DFT results

When Sr$_{2}$Ag(AsO$_{4}$)$_{2}$ (space group C2/m) is calculated with r2SCAN meta-GGA, the mass per unit volume is 4.49 g/cc, the energy relative to competing phases is 21 meV/atom and the atomisation energy per atom is 4.63 eV/atom. When ordered CuIn$_{0.5}$Ga$_{0.5}$Te$_{2}$ (space group I$\bar{4}$) is calculated with HSE06 hybrid DFT, the theoretical smallest direct band-gap energy E$_{g}$,dir is 1.21 eV and the theoretical band gap in the presence of spin-orbit coupling is 0.96 eV. In experiments on CuIn0.5Ga0.5Te2 (alloy, I-42d), the band gap is 1.27 eV (film, optical absorption). We ran r2SCAN+rVV10 on the barium zinc oxide BaZn$_{2}$O$_{3}$ (space group Cmc2$_{1}$) and found that its mass per unit volume is 5.93 g/cc, its energy relative to competing phases is 6 meV/atom and its atomisation energy per atom is 4.42 eV/atom. When the strontium bismuth oxide Sr$_{5}$Bi$_{2}$O$_{2}$ (space group P4/mmm) is calculated with HSE06 hybrid DFT, the net magnetic moment μ is 0.00 μB per atom. When the strontium osmium oxide Sr$_{4}$Os$_{6}$O$_{19}$ (space group I23) is calculated with r2SCAN meta-GGA, the site magnetic moment (max.) is 0.61 μ_B, the net magnetization is 0.00 T and the energy of the lowest non-ferromagnetic order relative to the ferromagnetic state is -43 meV per magnetic atom. We ran r2SCANh on Ca$_{7}$CrSi$_{8}$Te$_{8}$O$_{48}$ (space group C2) and found that its average volume per atom is 11.6 A^3/atom. When W5Si3 (space group I4/mcm) is calculated with r2SCAN, from the Fermi surface, the average Drude plasma frequency is 3.63 eV. We ran r2SCAN meta-GGA on Nd2Pd5Ge2 (space group P4/mmm) and found that its ΔH$_{f}$ is -0.85 eV/atom. When the barium zinc tin sulfide BaZnSnS$_{4}$ (space group Fdd2) is calculated with r2SCAN meta-GGA, the theoretical electronic band gap is 2.78 eV. Experimentally, it has a band gap of 3.25 eV (orthorhombic). We ran the study of a defect (r2SCAN+rVV10, along one configuration coordinate) on substitutional lead on the arsenic site in Ba$_{3}$TaAs$_{3}$O (space group Pnma) and found that its defect luminescence FWHM at 300 K is 0.25 eV and its defect electron-phonon coupling strength (Huang-Rhys S) is 8.1. When the iron cobalt gallium silicide Fe$_{4}$Co$_{8}$GaSi$_{3}$ (space group R$\bar{3}$m) is calculated with r2SCAN meta-GGA, the site magnetic moment (max.) is 3.06 μ_B, the net magnetization is 1.51 T, the abs((N_↑ − N_↓)/(N_↑ + N_↓)) at E$_{F}$ is 100 % and the energy of the lowest non-ferromagnetic order relative to the ferromagnetic state is 90 meV per magnetic atom. We ran r2SCAN0 on the magnesium scandium vanadium oxide Mg$_{7}$Sc$_{16}$VO$_{32}$ (space group P$\bar{4}$3m) and found that its ΔH$_{f}$ is -3.62 eV/atom.